First-principles data

HSE06 run on sodium ferrite (NaFeO2) in P213 finished: maximum local magnetic moment = 3.69 Bohr magnetons, saturation magnetic polarisation Js = 0.00 T, energy change from FM to the most stable non-FM ordering = -311 meV per magnetic atom; vs experiment: NaFeO2 (R-3m): saturation moment per atom 1.25 μB (in a saturating field, pulsed-field magnetization to 25 T); NaFeO2 (β, Pna21): ordered moment 4.2 μB (for Fe, 290 K)